First-principles data

r2SCAN meta-GGA gives CuO (R3m, No. 160) an average volume per atom of 11.2 Å3/atom. Experiment gives CuO (C2/c) a volume of 10.13 Å³/atom (diffraction).

BLYP gives NaLa₂Se₃ (P3̄m1, No. 164) an average volume per atom of 30.6 Å3/atom.

PET-OMat-S (machine-learned potential) predicts that CaAgBi (P6₃mc, No. 186) has an average volume per atom of 27.5 Å3/atom.

r2SCAN meta-GGA predicts that CrAu₇ (P4/mmm, No. 123) has an average volume per atom of 17.3 Å3/atom.

SevenNet-l3i5 (machine-learned potential) predicts that Ag₂CuGeSe₄ (I4̄, No. 82) has an average volume per atom of 25.0 Å3/atom.

SevenNet-l3i5 (machine-learned potential) gives SrMg2Hg6 (Immm) an average volume per atom of 26.0 Å3/atom.

PET-MAD-S 1.6 (machine-learned potential) gives Sc2TaC2 (C2/c) (-3% biaxial strain in the (001) plane) an average volume per atom of 14.0 Å3/atom.

r2SCAN meta-GGA gives Ta₂V₂HfCr₇Mo₄ (I4̄2m, No. 121) an average volume per atom of 14.1 Å3/atom.

r²SCAN+SOC gives TaTiCo₃Cu (R3m, No. 160) (+1.6% uniaxial strain along [0001]) an average volume per atom of 12.4 Å3/atom.

Stillinger-Weber (force field) predicts that CdHgSeTe (Pmm2) (+3% biaxial strain in the (010) plane) has an average volume per atom of 31.7 Å3/atom.

r2SCAN meta-GGA predicts that La₂Pd₂Au₃ (C2/m, No. 12) (-0.75% biaxial strain in the (010) plane) has an average volume per atom of 21.6 Å3/atom.

PET-OMat-S (machine-learned potential) gives Fe₆AlSi (R3̄m, No. 166) an average volume per atom of 11.3 Å3/atom.